Compound  Space group  System  Functional  Remark  Result  observed
MnFeAs  P-62m  Ge(As) (next to 6 Fe and 3 Mn), substitution level 1/9  DFT-HSE06  doubtful: the cells may be in different spin or electronic states, so their differences needn't come from the stated change  electronic density of states near the Fermi level (within about 0.4 eV) 0.321 states/eV per atom; spin polarisation in the vicinity of the Fermi level -0.73 %; net spin magnetic moment per cell 47.5 Bohr magnetons; largest local magnetic moment (spin contribution) 3.731 Bohr magnetons  -
Nb2Au3(110) surface  I4/mmm  slab thickness = 6.1 Å  DFT-HSE06  doubtful: it includes the strain energy of another functional's geometry  surface energy σ 1.7 J/m2  -
Mn3Ge  P63/mmc  -  DFT-r2SCAN  -  electronic density of states near the Fermi level (within about 0.2 eV) 0.793 states/eV per atom; spin polarisation in the vicinity of the Fermi level -21.79 %; largest local magnetic moment (spin contribution) 1.906 Bohr magnetons  ordered moment 2.2 μB (hexagonal, breathing kagome, for Mn, 10 K, polarized neutron diffraction)
Co3PtCu8Al2  Pm  -  MACE-MPA-0 (machine-learned potential)  -  atomic volume 12 Å³/atom  -
Ta7V6  R-3m  (10-11) surface, 12.9 Å film  DFT-r2SCAN  -  WF 4.1 eV  -
Cu2Zn3  Fdd2  -  DFT-PBEsol  -  calculated band gap 0.0 eV  -
GaAsS3Se  P1  neutral Se(S) (site 3 of 3), cell size N_atoms = 36  DFT-HSE06  -  calculated largest energy gap near the Fermi level 2.403 eV; calculated HOMO-LUMO gap 2.403 eV  -
Pd2InSb  P-6m2  Mg substituting for In, 1 in 8  N12  -  electronic density of states near the Fermi level (within about 0.4 eV) 0.493 states/eV per atom  -